DFT results

compound, symmetry, case, theory, remark, result, experimental value
beta-GaN, -, -, PBE, -, vL (polycrystal) 7.217 km/s; transverse wave speed cT in a polycrystalline solid 4.170 km/s; Debye temperature from elastic constants 605.9 K, "GaN (P63mc): longitudinal speed of sound = 7.8 km/s (from the single-crystal elastic constants), transverse speed of sound = 4.44 km/s (from the single-crystal elastic constants), Debye temperature = 600 K (298 K)"
NaBiS2, R-3m, "(11-20) surface, 4.0 Å film", HSE06@PBE, -, calculated E_gap 3.1 eV, "NaBiS2 (alloy, Fm-3m): band gap = 1.4 eV (nanostructure, optical absorption)"
scheelite SrWO4, I4_1/a, "(001) face, 5.9 Å thin film", PBEsol, -, electron affinity 2.6 eV, -
Ga4PAsSb2, Cm, "(010) surface, 10.3 Å film", PBEsol, -, mean distance to the closest neighbouring atom 2.442 Å; separation of the film's two opposite outermost atomic planes 9.044 Å; minimum atomic pair distance r_min 2.316 Å, -
CdZn5S4TeSe, Cm, -, PBEsol, doubtful, hole effective mass mh* harmonically averaged over directions 0.299 m0, -
InSb, P3m1, "Pb_In, 1 of 18 replaced", PBEsol, -, lattice parameter a 4.629 Å; c 7.557 Å; average distance from the impurity site to the 4 nearest atoms 2.950 Å; per-atom volume change ΔV/V0 0.951 %, -
Pt4Te5S3, P3m1, -, rVV10, -, calculated E_gap 0.0 eV, -
BeZrB, P-6m2, "(11-20) surface, 5.1 Å film", r2SCAN, -, surface energy γ 3.0 J m-2, -
MgCdZn2O4, Cm, "(010) surface, 6.6 Å film", PBE+D3(BJ), -, calculated E_gap 1.6 eV, -
YLuSi2O7, C2, -, SevenNet-l3i5 (machine-learned potential), -, compression modulus 145 GPa, -
Ti3SnO8, R-3, -, rigid-ion Morse (force field), -, average volume per atom 10 Å³/atom, -
In3Ga2P3As2, Cm, "neutral P_As (site 1 of 2), 30-site supercell", PBE, -, average outward movement of the atoms coordinating the defect site -0.067 Å; largest host-atom relaxation distance 0.070 Å, -